Computed values

| compound | space group | system | experiment | method | remark | result |
|---|---|---|---|---|---|---|
| tetragonal WSiO5 | I4/m, tetragonal | - | - | r2SCAN+rVV10 | - | volumetric mass density 5.15 g/cm^3; ΔE vs. competing phases 91 meV atom⁻¹; cohesive energy Ec 6.47 eV atom⁻¹ |
| triclinic GaCl2F | P-1, triclinic | - | - | r2SCAN+rVV10 | - | ε_STH − ε_VBM 2.03 eV; self-trapping energy of the hole polaron 0.71 eV |
| triclinic Ca4Sc7HfZr4AsS23 | P1, triclinic | - | - | DD-r2SCANH with spin-orbit coupling | - | calculated energy band gap 2.07 eV |
| tetragonal zinc cyanamide | I-4m2, tetragonal | - | - | a calculation of effective masses (r2SCAN on HSE06's structure, without spin-orbit coupling) | - | m*_DOS,e 0.67 m0; hole DOS mass 2.37 m0; ⟨mh*⟩ 0.92 m0; minimum energy separation to the next conduction band for states near the CBM 3.26 eV; electron effective mass in the lightest direction 0.59 m0; m*e along the heaviest axis 0.90 m0 |
| cubic Ba4IrPb12 | Im-3m, cubic | - | - | PBEsol | - | net spin moment 0.00 μ_B/atom |
| tetragonal ordered K0.75Na0.25CuSe | P4mm, tetragonal | - | - | optB86b-vdW | - | cell volume per atom 21.8 A^3/atom |
| tetragonal YNiSn3(112) surface | I4/mmm, tetragonal | nonmagnetic calculation | - | r2SCAN | - | specific surface energy 0.81 J m⁻² |
| orthorhombic Y2ZnTe4 | Pnma, orthorhombic | - | - | the study of doping limits (r2SCAN+rVV10, against HSE06's band edges) | - | EF − EV at the p-type doping limit 0.02 eV; n-type doping limit below the conduction band minimum 0.06 eV; doping limit (lesser of n-type and p-type) 0.02 eV |
| Nd2Pd2O7 | Fd-3m | - | - | HSE06 | 4f levels left out | calculated Eg (direct) 2.69 eV; calculated energy gap including spin-orbit interaction 2.20 eV |
| rhombohedral GeSb2Se4 | R3m, rhombohedral | - | - | r2SCAN+rVV10 | - | bulk modulus K 37 GPa |
| monoclinic Cs2NaYBr6(001) surface | P2_1/c, monoclinic | - | - | r2SCAN | - | specific surface energy 0.19 J m⁻² |
| triclinic Ca3As2S6(1-10) surface | P-1, triclinic | against: CdTe | - | r2SCAN+rVV10 | - | ionization potential (semilocal DFT) 4.58 eV; depth of the conduction band minimum below the vacuum level in semilocal DFT 2.30 eV |
| tetragonal BeGeAs2(112) surface | I-42d, tetragonal | - | - | r2SCAN | may be polar | specific surface energy 1.06 J m⁻² |
| orthorhombic ordered Ru2Ge0.5Si2.5 | Pca2_1, orthorhombic | P-for-Si substitution | - | derived from HSE06, and from a hydrogen-like model (on r2SCAN's band mass), and from the study of a defect (r2SCAN, against HSE06's band edges) | - | ionised-donor formation energy ΔEf at the CB minimum 0.89 eV |
| triclinic SrMnSiO5 | P-1, triclinic | - | - | r2SCAN | - | cell volume per atom 11.3 A^3/atom |
| orthorhombic Ca10NiCr9O36(O2)2 | F222, orthorhombic | - | - | r2SCAN+U | - | net spin moment 0.00 μ_B/atom |
| orthorhombic CdZnAsI | Pna2_1, orthorhombic | - | - | HSE06 | - | calculated energy band gap 1.95 eV |
| orthorhombic ordered Ge0.6875Si0.3125O2 | Cmmm, orthorhombic | - | - | r2SCAN | - | bulk modulus K 264 GPa |
| tetragonal Cs2CaH4 | I4/mmm, tetragonal | - | - | an estimate of Ce³⁺'s light (PBEsol ΔSCF and a learned potential's force constants, scaled to measurement) | - | estimated photon energy of 5d → 4f emission from trivalent cerium 2.10 eV |
| hexagonal Rb2Hf3Te7 | P6_3/m, hexagonal | - | - | r2SCAN+rVV10 | - | calculated energy band gap 0.68 eV |
| rhombohedral CuAl2O4H | R-3m, rhombohedral | - | - | r2SCAN+U | - | shear modulus 85 GPa; E-modulus 222 GPa |
| orthorhombic Cd2SiS4 | Pnma, orthorhombic | - | - | r2SCAN | - | E_f -0.78 eV atom⁻¹ |
| PbFCl-type dysprosium oxychloride | - | - | formation enthalpy = -978 kJ/mol (298 K) | r2SCAN+rVV10 | - | E_f -3.56 eV atom⁻¹ |
| La3CBi | Pnma | - | - | r2SCAN | - | shear modulus 27 GPa; E-modulus 69 GPa |